1. Sb3O4Br in P4/mmm: HSE06 V/N 16.5 A^3/atom
2. cinnabar (HgS) in P3221, +1.5% shear strain between [0001] and [1-100]: HISS theoretical lowest direct band-gap energy E_dir 3.017 eV; vs lab value: unstrained HgS (P3221): band gap = 2.0 eV
3. V₄CuZn in P4/mmm: HSE06 theoretical band gap 0.00 eV
4. B₂SiGe₃P₂ in C2: WC V/N 16.4 A^3/atom
5. Ca3Ag2Al in Cmmm: HSE06 D(E) averaged from about 0.2 eV below to about 0.2 eV above EF 0.447 states/eV per atom
6. ZrTi2AgIn2 in I4/mmm: r²SCAN (remark: without LO-TO splitting) highest optical phonon frequency at Γ 247 cm⁻¹
7. SrMoF₆ in P312, +1.6% biaxial strain in the (11-20) plane: HSE06 magnetization M 0.25 μ_B/atom
8. Sc3SnO in Pm-3m: MACE-MPA-0 (machine-learned potential) softest optical mode frequency at q = 0 (negative if unstable) 154.0 cm⁻¹
9. AsF₄ in P1, at 1.5 GPa: HSE06+D3(BJ) softest optical mode frequency at q = 0 (negative if unstable) 57.77 cm⁻¹
10. C₂I₄S₂ in P2₁/c: evGW0@r2SCAN theoretical band gap 2.88 eV
11. HfTiMoPd in F-43m: GGA-PBEsol formation energy from the elements -0.39 eV per atom
12. CuAlGaS₃Br in Cm, +4.5% shear strain between [001] and [010]: r²SCAN static dielectric constant ε0 7.6
13. In₂Ga₂AsP₃ in R3m, at 1 GPa: r²SCAN softest optical mode frequency at q = 0 (negative if unstable) 43.74 cm⁻¹
14. BaSr2CaSe3S in Pm: GGA-PBEsol formation energy from the elements -2.06 eV per atom
15. GaAl₆BN₈ in P-4m2: GGA-PBEsol elastic tensor component C33 304.4 GPa, elastic tensor component C44 184.9 GPa, νH 0.248, empirical-model Hv 19.46 GPa, longitudinal wave speed cL in a polycrystal 10.20 km s⁻¹, polycrystalline shear wave velocity 5.901 km s⁻¹
16. SrLaAu₄ in Cmmm: HSE06 (remark: doubtful: the cells may differ in a second way, such as a distortion that only some of them made, so their differences needn't come from the stated change) D(E) averaged from about 0.4 eV below to about 0.4 eV above EF 0.476 states/eV per atom
17. Zn₂Si₂P₃Sb in C2: GGA-PBEsol polycrystalline shear wave velocity 3.421 km s⁻¹, θD from elastic constants 413.2 K
18. Pb₂CdS₃ in Immm, +4.5% biaxial strain in the (001) plane, other dimensions held: HSE06 (remark: without LO-TO splitting) highest optical phonon frequency at Γ 213 cm⁻¹
19. MnP-type VS, -1% biaxial strain in the (001) plane: r²SCAN V/N 13.3 A^3/atom; vs lab value: unstrained VS (Pnma): volume = 14.11 Å³/atom (diffraction)
20. MgNi₂Al in P6₃/mmc: MACE-MPA-0 (machine-learned potential) V/N 14.1 A^3/atom
21. FrKF₂ in R-3m, -1.2% biaxial strain in the (0001) plane: r2SCAN+SOC V/N 23.4 A^3/atom
22. AgZn₃InS₅ in P1, at 3 GPa: r²SCAN (remark: without LO-TO splitting) highest optical phonon frequency at Γ 364 cm⁻¹
23. HfSe₅ in Cmcm: rVV10 arithmetic mean of the Voigt and Reuss shear moduli 10.97 GPa, Young's modulus E in the Hill approximation 29.38 GPa, Γ-point frequency of the computational cell's topmost phonon branch 272.1 cm⁻¹, νH 0.339
24. Mg₂HgZn₅S₈ in P3m1: GGA-PBEsol (remark: without LO-TO splitting) highest optical phonon frequency at Γ 411 cm⁻¹